crystal  symmetry  system  experiment  theory  cell volume per atom [Å³/atom]
triclinic BaSbSe$_2$F  P$\bar{1}$  -  volume 26.88 Å³/atom (293 K, diffraction)  r²SCAN+rVV10  27.1
GeSSe (Se fraction 0.104)  Pnma  substitutionally disordered alloy  -  r²SCAN+rVV10  21.4
V$_{0.35}$Ti$_{0.65}$O$_2$  Pnma  substitutionally disordered alloy  -  r²SCAN+U  11.2
ZrRh$_{0.5}$Co$_{0.5}$P  Pnma  substitutionally disordered alloy  -  DFT (r2SCAN)  14.6
Fe0.75Pb0.25Pt3  Pm-3m  random alloy  -  DFT (r2SCAN)  15.3
thortveitite-type In2Ge2O7  C2/m  -  volume 12.54 Å³/atom (diffraction)  DFT (r2SCAN)  13.0
orthorhombic palladium ditelluride  Cmc2$_1$  -  PdTe2 (P-3m1): volume 23.90 Å³/atom (113 K, diffraction)  r²SCAN+rVV10  25.6
monoclinic GdSbBr$_6$  C2  -  -  r²SCAN+rVV10  34.5